How well do first-principles methods describe novgorodovaite (Ca2(C2O4)Cl2·2H2O)?

Volume: calculated: DFT (r2SCAN) 11.75 Å³/atom; DFT (PBEsol) 11.55 Å³/atom; PET-OMat-S+D3(BJ) (machine-learned potential) 11.77 Å³/atom; r2SCAN+rVV10 11.51 Å³/atom; SevenNet-0 (machine-learned potential) 12.34 Å³/atom; SevenNet-l3i5 (machine-learned potential) 12.32 Å³/atom; DFT (PBE) 12.34 Å³/atom; MACE-MPA-0 (machine-learned potential) 12.54 Å³/atom; PET-MAD-S 1.6 (machine-learned potential) 11.84 Å³/atom | expt.: 11.88 Å³/atom (diffraction)
Highest zone-center phonon (calculated without LO-TO splitting): calculated: DFT (r2SCAN) 3480 cm⁻¹ | expt.: 3351 cm⁻¹ (powder, FTIR in KBr pellet)